{"formula": "B2NP(11-20) surface", "sg": "R3m, #160", "case": "thickness t = 8.7 Å", "xc": "HSE06 hybrid DFT", "electron affinity (EA) [eV]": 4.17}
{"formula": "MoO12W3", "sg": "P4, #75", "case": "neutral point defect v(W) (site 2 of 3), 32-atom supercell", "xc": "DFT (PBE)", "average outward breathing displacement of the defect's nearest neighbours [Å]": 0.053, "maximum atomic displacement in the host lattice [Å]": 0.233}
{"formula": "S4SnV", "sg": "C2/m, #12", "xc": "PW91", "near-Fermi-level density of states (DOS, window half-width ≈ 0.2 eV) [states/eV per atom]": 0.453}
{"formula": "Mg8NO7", "sg": "Fmmm, #69", "case": "near configuration", "xc": "DFT (PBE)", "remark": "doubtful: it includes the strain energy of another functional's geometry", "pair association energy (negative favors association) [eV]": -0.557}
{"formula": "As2BaCu2(100) surface", "sg": "I4/mmm, #139", "case": "thickness t = 10.5 Å", "xc": "DFT (PBEsol)", "mean nearest-neighbour (NN) spacing [Å]": 2.557, "slab thickness between the outermost nuclei [Å]": 8.710, "minimum nearest-neighbour distance [Å]": 2.315}
{"formula": "PtSn4(001) surface", "sg": "Ccce, #68", "case": "thickness t = 6.4 Å", "xc": "DFT (PBE)", "vacuum work function [eV]": 4.19, "measured": "PtSn4 (orthorhombic PtSn4, Ccce): work function = 4.7 eV (film, (010) face, photoemission secondary electron cut-off)"}
{"formula": "GeIn2Te4", "case": "2D sheet", "xc": "WC", "near-Fermi-level density of states (DOS, window half-width ≈ 0.4 eV) [states/eV per atom]": 0.289}
{"formula": "NiS2Ti(010) surface", "sg": "Imm2, #44", "case": "thickness t = 16.9 Å", "xc": "DFT (PBEsol)", "vacuum work function [eV]": 4.92}